Computed values

crystal, space group, system, method, remark, result, experimental value
h-WO3, P6/mmm, -, r2SCAN, -, bulk elastic modulus 194 GPa, WO3 (P21/c): bulk modulus = 27 GPa
PdCuIn4, I422, -, revPBE, -, volume 22 A^3/atom, -
W4Mo3, I4/mmm, "(110) facet, 8.9 Å thick film", r2SCAN, -, surface energy γ 3.3 J m⁻², -
C15 ZrMo2, Fd-3m, "Zr-site Ti, site fraction 1/8", SCAN, doubtful: it includes the strain energy of another functional's geometry, substitution energy E_sub 0.5 eV, -
Ni2Ge, Pnma, "(100) surface, 5.2 Å film", PBE, -, electronic density of states near the Fermi level (within about 0.2 eV) 0.846 states/eV per atom, -
high-temperature clinoenstatite (MgSiO3), C2/c, "(001) facet, 4.9 Å thick film", LDA, doubtful: it includes the strain energy of another functional's geometry, surface energy γ 1.2 J m⁻², -
Co2C, Pnnm, "(100) facet, 8.6 Å thick film", PBEsol, -, electronic density of states near the Fermi level (within about 0.2 eV) 0.956 states/eV per atom; degree of spin polarisation around EF -49.18 %; highest spin moment of any atom 0.860 Bohr magnetons, -
3R-TaSe2, -, "atomically thin sheet, 4-layer", LDA, -, theoretical bandgap energy 0.0 eV, "bulk TaSe2 (R3m): band gap = 0 eV (a metal, no gap)"
BiCuSeO, P4/nmm, "(100) facet, 3.9 Å thick film", LDA, -, average nearest-neighbor distance ⟨dNN⟩ 2.196 angstrom; film thickness (nucleus to nucleus) 2.071 angstrom; shortest interatomic contact 2.081 angstrom, -
CuHf2, C2/m, -, PBEsol, -, electronic density of states near the Fermi level (within about 0.4 eV) 0.903 states/eV per atom, -
MnWSi2, Amm2, "(010) facet, 7.5 Å thick film", PBEsol, doubtful, theoretical bandgap energy 0.0 eV, -
CdFe3O4, Fmmm, -, PBE, not the ground state, average nearest-neighbor distance around Cd (CN = 4) 2.343 angstrom, -